Cd₂Hg₃S₂Te₆Zn₃ (No. 5)
functional: r2SCAN
hole effective mass (harmonic mean over directions): 0.152 m_e
excess enthalpy over a mechanical mixture of Pmm2 CdHg₃STe₃ and Pmm2 CdZn₃STe₃: 1.125 meV/atom

Co₄Fe₂PdPt₅ (No. 8)
functional: PBEsol
formation enthalpy: -0.01 eV/atom

SSe₂Te₂Zn₅ (No. 8)
functional: PBEsol
calculated widest gap in the density of states around EF: 0.991 eV
calculated energy separation between the highest filled and lowest empty states: 0.991 eV

PPbPt₅ (No. 123)
functional: HSE06
D(E) averaged from about 0.4 eV below to about 0.4 eV above EF: 0.266 states/eV per atom

Al₃GaN₂P₂ (No. 8), (010) surface, 8.6 Å thick film
functional: PBEsol
CBM depth below vacuum: 3.96 eV

AuBaGa (No. 198)
functional: r2SCAN
formation enthalpy: -0.74 eV/atom

Ta2Au (Fmmm)
functional: PBEsol
calculated bandgap energy: 0.00 eV

Ag₆Ba₃Ga₈Pd₂Sr (No. 42)
functional: r2SCAN+SOC
calculated bandgap energy: 0.00 eV

pyrochlore indium disilicate, germanium substitutional on oxygen (4-fold site), 1 out of 28
functional: r2SCAN
substitutional energy: 9.39 eV

AuPt₂ (No. 139)
functional: HSE06
D(E) averaged from about 0.2 eV below to about 0.2 eV above EF: 0.869 states/eV per atom
⟨vF⟩: 4.893 10⁵ m/s

BaMgAuZn (R3m), neutral Mg-on-Au antisite, 32-atom cell
functional: r2SCAN
average outward displacement of the defect's nearest neighbors: 0.036 angstrom
largest displacement magnitude among host-lattice atoms: 0.132 angstrom

CoCu₅Ni₄ (No. 12)
functional: r2SCAN
formation enthalpy: 0.06 eV/atom

Ga2GeO5 (Pnnm)
functional: LDA
calculated widest gap in the density of states around EF: 2.516 eV
calculated energy separation between the highest filled and lowest empty states: 2.516 eV

IrLaNSi (No. 129), oxygen substitutional on nitrogen, 1 out of 8
functional: HSE06
substitutional energy: -2.66 eV

Cr₄V₃ (No. 160)
functional: HSE12s
remark: doubtful: it relaxed to a cell whose proportions differ from the given one's by over 8%
D(E) averaged from about 0.4 eV below to about 0.4 eV above EF: 0.520 states/eV per atom

Be3CdZn2Te6 (P3m1), Cl substituting for Te (site 2 of 6), 1 in 24
functional: PET-OMat-S (machine-learned potential)
substitutional energy: -0.05 eV

CrN₆Ti₅ (No. 12), (010) surface, 13.3 Å thick film
functional: PBEsol
remark: not the ground state
magnetic moment per atom: 0.16 μB/atom

GeNbPt (No. 62), (010) surface, 7.9 Å thick film
functional: r2SCAN+SOC
calculated bandgap energy: 0.00 eV
experimental value: bulk GeNbPt (Pnma): band gap 0 eV (metallic, no gap)

Ir (iridium) (No. 166), (0001) surface, 13.3 Å thick film
functional: r2SCAN
calculated bandgap energy: 0.00 eV
experimental value: bulk Ir (fcc, Fm-3m): band gap 0 eV (a metal, no gap)

NiPo (P63/mmc), (10-10) surface, 3.6 Å film
functional: v2-sregTM
calculated bandgap energy: 0.00 eV

Ir₈Nb (No. 139), neutral iridium vacancy (next to 11 Ir and 1 Nb), Nb-rich environment, 27 atoms per supercell
functional: r2SCAN
ΔEf: 2.29 eV

AuK₂Sb (No. 63), neutral interstitial potassium, periodic cell with 32 atoms
functional: r2SCAN
largest displacement magnitude among host-lattice atoms: 0.817 angstrom

AuNb₄ (No. 12), (001) surface, 10.8 Å thick film
functional: r2SCAN+rVV10
work function Φ: 3.76 eV

USb (Fm-3m), Hf substituting for U, 1 in 16
functional: PBEsol
D(E) averaged from about 0.4 eV below to about 0.4 eV above EF: 3.125 states/eV per atom
spin polarization near EF: 81.26 %
M_tot per cell: 38.84 Bohr magnetons
maximum site-projected spin moment: 2.257 Bohr magnetons

Cs2PbCl2Br2 (I4/mmm), (100) surface, 11.2 Å film
functional: r2SCAN
CBM depth below vacuum: 2.13 eV

K2AgAuZrTe4 (C222)
functional: SevenNet-l3i5 (machine-learned potential)
cell volume per atom: 35.3 Å^3/atom

AgBaSb (No. 109), (100) surface, 4.7 Å thick film
functional: GAM
CBM depth below vacuum: 1.97 eV

HgS₃TeZn₃ (No. 156), (112̄0) surface, 10.0 Å thick film
functional: PBEsol
ionization potential (IP): 5.27 eV

BaNbO₆SrTi (No. 216), yttrium substitutional on strontium, 1 out of 4
functional: PBEsol
unit-cell parameter a: 7.984 angstrom
volumetric strain based on volume per atom: 0.013 %

Y4CoPd (C2/c), (001) surface, 10.2 Å film
functional: PBEsol
D(E) averaged from about 0.2 eV below to about 0.2 eV above EF: 1.189 states/eV per atom

GeS₄Sb₂ (No. 160), neutral sulfur vacancy (site 1 of 4), supercell size: 28 atoms, reference: pure elements
functional: vdW-DF-cx
remark: doubtful: it includes the strain energy of another functional's geometry
ΔEf: 2.26 eV

NbTiZn₂ (No. 123), neutral interstitial hydrogen, supercell size: 32 atoms, reference: pure elements
functional: rMS-RPBEl
remark: doubtful: it includes the strain energy of another functional's geometry
ΔEf: -0.13 eV